β-Sn (space group No. 141) by PBEsol => cell length a 5.827 Å, c-axis length 3.161 Å, density 7.346 g cm⁻³, mean distance to the closest neighbouring atom 3.019 Å; vs experiment: a = 5.832, c = 3.181 Å, density 7.29 g/cm³ (white tin, 288 K)
Ag13Mg3 (space group No. 99) by PET-OMAD-S (machine-learned potential) => formation energy from the elements -0.1 eV per atom
Ta5N6 (space group No. 193) by WC (remark: doubtful: it includes the strain energy of another functional's geometry) => formation energy from the elements -1.3 eV per atom
Co12Tm2P7 (space group No. 174) by PBE => cell length a 8.980 Å, c-axis length 3.564 Å
AgNbS3 (space group R3c), +3.6% uniaxial strain along [1-100] by PBEsol => mean transverse strain ε_trans -1.435 %
Ti3W2Si3 (space group P63/mcm) by MACE-MPA-0 (machine-learned potential) (remark: without LO-TO splitting) => highest optical phonon frequency at Γ 420 cm^-1
TaMoN2 (space group P-6m2) by BLYP => mean atomic volume 11 A^3/atom
Lu2BiLaO6 (space group No. 6) by PW91 (remark: doubtful: it includes the strain energy of another functional's geometry) => formation energy from the elements -2.9 eV per atom
AlYScN3 (space group No. 156) by PBEsol (remark: without LO-TO splitting) => highest optical phonon frequency at Γ 659 cm^-1
HfZrCl8 (space group P2), +3% biaxial strain in the (001) plane by LAK (remark: doubtful) => hole eff. mass (directional harmonic avg.) 2.342 m0
GeAs2STe3 (space group No. 44), at 2 GPa by PBE => d_max from S to its first coordination shell 2.341 Å, (V − V0)/V0 -4.894 %
SnGeSeTe (space group No. 160), +1.12% shear strain between [0001] and [1-100] by r2SCAN (remark: doubtful) => hole eff. mass (directional harmonic avg.) 0.114 m0
Ti2CSn MAX phase by PBE => mean atomic volume 15 A^3/atom
ZrSiS4 (space group No. 65) by LDA => mean density of states in a window of roughly ±0.2 eV centred on EF 0.152 states/eV per atom
AlInN2 (space group No. 156) by LDA => mean atomic volume 13 A^3/atom
cubic perovskite NiKF3 by MACE-MPA-0 (machine-learned potential) => mean atomic volume 13 A^3/atom
PbCdTe2 (space group C2/m), -1.5% biaxial strain in the (001) plane, other dimensions held by MACE-MPA-0 (machine-learned potential) => strain-induced change in total energy 4.450 meV per atom, mean biaxial stress (tension positive) -1.550 GPa
GaScSi2O7 (space group C2) by PBE (remark: without LO-TO splitting) => highest optical phonon frequency at Γ 1096 cm^-1
Zr3SiGe2O12 (space group No. 3) by PBE (remark: doubtful) => hole eff. mass (directional harmonic avg.) 3.258 m0
FeCoPdMn (space group Pmmm) by SevenNet-l3i5 (machine-learned potential) (remark: doubtful: it relaxed to a cell whose proportions differ from the given one's by over 8%; without LO-TO splitting) => highest optical phonon frequency at Γ 257 cm^-1
antifluorite Sr2Si by PBE0@PBE => calculated Eg 1.4 eV
ZrCoNiSi2 (space group I-4m2) by SevenNet-0 (machine-learned potential) => B0 171 GPa
rhombohedral TiBaO3, -1.5% biaxial strain in the (0001) plane by rigid-ion Morse (force field) (remark: doubtful) => mean atomic volume 13 A^3/atom; vs experiment: unstrained TiBaO3 (R3m): volume 12.85 Å³/atom (diffraction)
AlSc5N6 (space group No. 12) by SevenNet-0+D3(BJ) (machine-learned potential) => lowest Γ-point phonon frequency excluding acoustic modes (imaginary reported as negative) 152.6 cm^-1